beta-Mn-type Pd3Ag2S: theory against experiment

Debye temperature
- calculated, PET-OMAD-S (machine-learned potential): 236.6 K
- calculated, r²SCAN: 207 K
- measured: 230 K (single crystal, calorimetric, T^3 term of low-temperature heat capacity in 1 T)

Density
- calculated, r²SCAN: 9.75 g/cm³
- measured: 9.9 g/cm³ (coldwellite, calculated from X-ray cell)

Lattice constant a
- calculated, r²SCAN: 7.287 Å
- measured: 7.247 Å (powder X-ray diffraction)